Computed values

rutile ZnF2 (P42/mnm) | OFR2 (remark: without LO-TO splitting) | highest phonon wavenumber at q = 0 (without LO–TO splitting): 514 cm^-1; vs lab value: highest zone-centre phonon 522 cm⁻¹ (rutile, single crystal, B2g mode)
spinel cobalt(II,III) oxide | r2SCAN+D3 (remark: D3 may have made this false) | enthalpy of formation: -1.38 eV per atom; vs lab value: formation enthalpy -892 kJ/mol (298 K, thermochemical tables)